When Nb at the Hf position in Hf2Ge in I4/mcm (1 in 16) is calculated with MS-B86bl (remark: doubtful: it includes the strain energy of another functional's geometry), the substitution energy is 0.3 eV.

When Ru4WTi5 (101) in P4/mmm (9.0 Å film) is calculated with r2SCAN+SOC, the average DOS within approximately ±0.2 eV of the Fermi level is 0.580 states/eV per atom.

We ran r2SCAN+SOC on neutral Al on the In site in ordered Zr3In0.5Al0.5 in Pm-3 (32-atom cell, from the pure elements) and found that its defect formation energy is 0.1 eV.

When PdSr3P4 in Immm is calculated with HSE06, the average DOS within approximately ±0.4 eV of the Fermi level is 0.116 states/eV per atom.

We ran PBEsol on PuH3 in P63/mmc (remark: not the ground state) and found that its a is 3.674 angstrom and its unit-cell parameter c is 6.542 angstrom. In the lab, PuH3 (P63/mmc) shows a = 3.78 Å (quoted experiment).

We ran HISS on GaSc4N3 in P6_3/mmc and found that its average DOS within approximately ±0.4 eV of the Fermi level is 0.167 states/eV per atom.

We ran r2SCAN+SOC on Pt at the Ru position in RuVNb4 in P4/mmm (1 in 4) and found that its average DOS within approximately ±0.4 eV of the Fermi level is 0.917 states/eV per atom.

When HgCdMg2Te4 in I-4 is calculated with PET-OMAD-S (machine-learned potential), the average volume per atom is 34 A^3/atom.